HSE06 hybrid DFT gives a neutral S vacancy (site 1 of 4) in Li2CoSnS4 [Pc] (32-atom cell) a calculated max. energy gap near E<sub>F</sub> of 2.515 eV, a calculated ε(lowest unoccupied) − ε(highest occupied) of 2.515 eV, a total magnetic moment per cell of 12 μB and a largest on-site spin moment of 2.592 μB. In the lab, undoped Li2CoSnS4 (monoclinic, Pc) shows a band gap of 2.42 eV.
HSE06 hybrid DFT gives the (110) surface plane of TaNi<sub>2</sub>Al<sub>3</sub> [P4/mmm] (6.1 Å thick film) a WF of 4.61 eV.
r2SCAN meta-GGA predicts that Hg2MgZn3SSe5 [Cm] has an electron effective mass m* of 0.11 mₑ.
PET-OMat-S (machine-learned potential) gives Ta<sub>2</sub>MnFe [Fm-3m] a formation enthalpy of -0.21 eV atom⁻¹.
TPSS predicts that Pt<sub>2</sub>BiSbAs<sub>2</sub> [P2<sub>1</sub>] (remark: doubtful: it includes the strain energy of another functional's geometry) has an enthalpy of mixing ΔH<sub>mix</sub> from the P213 end members PtSbAs and PtBiAs of 7.551 meV per atom.
DFT (PBEsol) gives Ta<sub>2</sub>WMn [Pmma] a formation enthalpy of -0.14 eV atom⁻¹.
HSE06 hybrid DFT gives silicon at the ruthenium position in B20 RuGe [P2<sub>1</sub>3] (on 1 of 16 sublattice sites) a calculated max. energy gap near E<sub>F</sub> of 0.290 eV and a calculated ε(lowest unoccupied) − ε(highest occupied) of 0.000 eV. In experiments on undoped RuGe (B20 cubic, P213), the band gap is 0.15 eV (ceramic, electrical resistivity).
DFT-LDA gives the (100) surface plane of BaZn<sub>2</sub>Sb<sub>2</sub> [P4/nmm] (5.0 Å thick film) (remark: doubtful) an electronic DOS in a window of about ±0.2 eV centered on the Fermi energy of 0.378 states/eV per atom.
r2SCAN-L predicts that Au4In3Sb3 [P3m1] has an electronic DOS in a window of about ±0.4 eV centered on the Fermi energy of 0.365 states/eV per atom.
MACE-MPA-0 (machine-learned potential) predicts that NiTeS [P3m1] (remark: doubtful: it includes the strain energy of another functional's geometry) has a formation enthalpy of -0.20 eV atom⁻¹.
HSE12 gives Mg<sub>3</sub>MoO<sub>6</sub> [R3] a calculated max. energy gap near E<sub>F</sub> of 4.283 eV and a calculated ε(lowest unoccupied) − ε(highest occupied) of 4.283 eV.
DFT-LDA predicts that the (11-20) surface plane of LiVSe<sub>2</sub> [R3m] (16.8 Å thick film) has an IP of 4.72 eV.
PET-OMat-S (machine-learned potential) predicts that a neutral zinc vacancy defect (site 1 of 3) in HgZn<sub>2</sub>S<sub>3</sub> [Pmm2] (supercell size: 48 atoms, reference: pure elements) has a formation energy E<sub>f</sub> of 3.15 eV.
DFT (PBEsol) gives cadmium at the silver position (5-fold site) in La<sub>2</sub>Ag<sub>3</sub>InAl<sub>4</sub> [P-4m2] (on 1 of 12 sublattice sites) an electronic DOS in a window of about ±0.4 eV centered on the Fermi energy of 0.455 states/eV per atom.
PET-OMat-S (machine-learned potential) predicts that the (110) surface plane of HfMoO<sub>4</sub> [I4<sub>1</sub>/amd] (7.0 Å thick film) has a surface energy γ of 1.37 J/m^2.
MACE-MPA-0 (machine-learned potential) gives Na substituting for Cr in Cr2GaC MAX phase [P63/mmc] (1 in 16) a substitution energy E<sub>sub</sub> of 2.85 eV.
r2SCAN meta-GGA gives a sheet of ZrSnSe<sub>4</sub> [P2/c] (1 ML) a calculated minimum direct band gap of 0.958 eV.
r2SCAN meta-GGA predicts that Hf<sub>2</sub>S [P6<sub>3</sub>/mmc] has a lattice parameter a of 3.382 Å and a c lattice constant of 11.74 Å. Measurements on Hf2S (P63/mmc) find a = 3.377, c = 11.851 Å (powder, X-ray diffraction).
r2SCAN meta-GGA gives a neutral mercury antisite on the zinc site (site 3 of 4) in Cd<sub>3</sub>HgZn<sub>4</sub>S<sub>8</sub> [Pm] (32-atom simulation cell) an average nearest-neighbor outward relaxation at the defect site of 0.160 Å and a largest displacement of a host atom of 0.212 Å.
DFT (PBEsol) gives a sheet of ordered Zr<sub>0.25</sub>Ti<sub>0.75</sub>Se<sub>2</sub> a WF of 5.35 eV.
DFT (PBEsol) gives the (100) surface plane of Ta<sub>5</sub>Cr [Cmmm] (9.2 Å thick film) an electronic DOS in a window of about ±0.2 eV centered on the Fermi energy of 1.199 states/eV per atom.
DFT-LDA predicts that the (010) surface of Ag2SbTe2Se [Cmc21] (10.8 Å film) has a WF of 4.95 eV.
HSE06 hybrid DFT predicts that InAl6Sb7 [R3m] has a calculated max. energy gap near E<sub>F</sub> of 1.484 eV and a calculated ε(lowest unoccupied) − ε(highest occupied) of 1.484 eV.
r2SCAN meta-GGA predicts that the (100) surface plane of CaRu<sub>2</sub>C<sub>2</sub> [I4/mmm] (5.7 Å thick film) has a surface energy γ of 1.52 J/m^2.